Simulation summary

With LDA, we obtain for I-Cu2S4W (#121) (remark: doubtful: it includes the strain energy of another functional's geometry) an enthalpy of formation of -0.5 eV atom⁻¹.
Calculations on AgZnNbO4 (I-4) with LAK (remark: doubtful: it includes the strain energy of another functional's geometry) yield an enthalpy of formation of -2.1 eV atom⁻¹.
In the lab, BaCoS2 (P4/nmm) shows an ordered moment of 3 μB (for Co, roughly, by neutron diffraction, on a powder). Calculations on tetragonal BaCoS2 (#129) with r2SCAN yield a density of states N(E) averaged over approximately EF ± 0.2 eV of 0.475 states/eV per atom, a degree of spin polarisation around EF of -52.28 % and a highest spin magnetic moment among all atomic sites of 1.929 μB.
Calculations on Al3GaInSb5 (#160) with HSE06 yield a lattice parameter along the a axis of 4.411 Å, a unit-cell parameter c of 54.04 Å, a ρ_calc of 4.783 g/cm3, an average nearest-neighbor distance of 2.680 Å, a shortest In–neighbor distance in the first coordination shell of 2.762 Å and a d_max from In to its first coordination shell of 2.823 Å.
Calculations on ordered GeTe0.5S1.5 (#5) (+1% uniaxial strain along [010], other dimensions held) with r2SCAN yield a median optical transition energy of 5.212 eV, a strain-induced change in total energy of 0.260 meV/atom and a longitudinal stress in uniaxial tension (+) or compression (−) of 0.417 GPa.
Calculations on MnPt2Cd (P4/mmm) with PET-OMat-S (machine-learned potential) yield a bulk modulus K of 147 GPa.
Calculations on Pb3S2Te3Zn2 (#8) with r2SCAN yield a hole conductivity effective mass (directional harmonic mean) of 0.615 m0.
With r²SCAN+rVV10, we obtain for CrCsH6MgRb (#156) (spins alternating (0001) planes) an average volume per atom of 16 A^3/atom.
Calculations on Ca3SrNb2O9 (P-3m1) with CHGNet 0.3.0 (machine-learned potential) yield a C11 of 80.70 GPa, a C12 of 135.3 GPa, a C13 of 58.23 GPa, a C33 of 153.8 GPa and a C44 of 43.87 GPa.
Calculations on Ag4Nb (#87) with LDA (remark: doubtful: it includes the strain energy of another functional's geometry) yield an enthalpy of formation of 0.3 eV atom⁻¹.
With HSE06, we obtain for FeSbTe (#14) (+0.75% uniaxial strain along [100]) a d_max from Fe to its first coordination shell of 2.608 Å and an average transverse strain of -0.143 %.
Calculations on C5RuSe5 (C2/c) with r²SCAN+rVV10 yield an average volume per atom of 25 A^3/atom.
Measurements on CoGeMn (Pnma) find a = 5.966, b = 3.822, c = 7.059 Å (295 K, X-ray powder diffraction, on the paper's own axes). With PBEsol, we obtain for CoGeMn (#62) a lattice parameter along the a axis of 5.696 Å, a b of 3.726 Å, a unit-cell parameter c of 6.987 Å, a ρ_calc of 8.355 g/cm3, an average nearest-neighbor distance of 2.374 Å and a shortest Co–neighbor distance in the first coordination shell of 2.299 Å.
With r2SCAN, we obtain for SnGe (Amm2) a lattice parameter along the a axis of 5.544 Å, a b of 10.66 Å, a unit-cell parameter c of 6.278 Å, a ρ_calc of 6.850 g/cm3, an average nearest-neighbor distance of 2.730 Å and a shortest Sn–neighbor distance in the first coordination shell of 2.760 Å.
With OFR2, we obtain for HfPtGe (Pnma) (on the lattice of WPtGe) a density of states N(E) averaged over approximately EF ± 0.4 eV of 0.313 states/eV per atom.
With PBEsol, we obtain for Ag2LaY3 (#123) (+3.6% uniaxial strain along [110], other dimensions held) a density of states N(E) averaged over approximately EF ± 0.2 eV of 1.154 states/eV per atom, a strain-induced change in total energy of 8.601 meV/atom and a longitudinal stress in uniaxial tension (+) or compression (−) of 2.880 GPa.
With PBEsol, we obtain for La3CuZrS7 (P63) a calculated band gap of 1.8 eV.
With HSE06, we obtain for CdHgSeTe (#123) a density of states N(E) averaged over approximately EF ± 0.2 eV of 0.225 states/eV per atom and a ⟨vF⟩ of 8.325 10⁵ m/s.
With LMBJ, we obtain for Ca2OsBiO6 (R-3) (-3% biaxial strain in the (0001) plane) a magnetic moment per atom of 0.3 μB per atom.
With r2SCAN, we obtain for CrRu3 (#221) (+2.4% uniaxial strain along [001], other dimensions held) an average nearest-neighbor distance of 2.648 Å, a shortest Ru–neighbor distance in the first coordination shell of 2.648 Å and a d_max from Ru to its first coordination shell of 2.680 Å.
Experiment gives unstrained SeSn (phase not stated) a band gap of 0.9 eV (indirect, bulk). Calculations on β-SeSn (#63) (+2% uniaxial strain along [001], other dimensions held) with r²SCAN+rVV10 yield a calculated band gap of 0.5 eV.
Calculations on AgF6S16Sb (#15) (at 0.5 GPa) with HSE06+D3(BJ) (remark: doubtful) yield an electron effective mass of 1.71 m0.
As measured, O3Sb2 (phase not stated) has a refractive index of 2.29 (at 589 nm, cation coordination 6, mean if anisotropic). Calculations on O3Sb2 (#12) with HSE06+D3 yield a strong-absorption onset (α = 10 μm⁻¹) of 3.310 eV, a R at 589 nm of 17.84 %, a refractive index n (λ = 589 nm) of 2.462, an extinction coefficient k at 589 nm of 0.000, a refractive index n (λ = 193 nm) of 2.058 and an extinction coefficient k at 193 nm of 1.617.
Calculations on C8Si5Zr3 (#156) with r2SCAN yield an electron effective mass of 0.87 m0.
Calculations on UBC (Cmcm) (+1.6% biaxial strain in the (001) plane) with r2SCAN (remark: without LO-TO splitting) yield an ω_max(Γ) of 921 cm-1.
With rev-vdW-DF2, we obtain for Cl2O (#141) (remark: doubtful) a hole conductivity effective mass (directional harmonic mean) of 1.890 m0.
Calculations on CrAs2 (P-6m2) with LDA (remark: without LO-TO splitting) yield an ω_max(Γ) of 356 cm-1.
With MACE-MPA-0 (machine-learned potential), we obtain for Hf2OSn (#9) a GH of 27.69 GPa, an E_VRH of 76.88 GPa, a νH of 0.388, a longitudinal sound speed in the polycrystalline material of 3.648 km/s, an aggregate shear-wave velocity VS of 1.560 km/s and a Debye temperature (elastic) of 200.5 K.
With r2SCAN, we obtain for antiperovskite Co4N (at 12 GPa) an average volume per atom of 10 A^3/atom.
With SOGGA11-X, we obtain for CCl2F3I (Cmce) (+2.4% uniaxial strain along [001]) a calculated band gap of 5.3 eV.
Calculations on AuMn4Tb (#216) with PBEsol (remark: not the ground state) yield a density of states N(E) averaged over approximately EF ± 0.2 eV of 2.554 states/eV per atom, a degree of spin polarisation around EF of -23.25 % and a highest spin magnetic moment among all atomic sites of 5.955 μB.
Calculations on Mg2SnSiN4 (I-4) (+1% uniaxial strain along [001]) with HSE06@PBE yield a calculated smallest direct gap of 3.654 eV.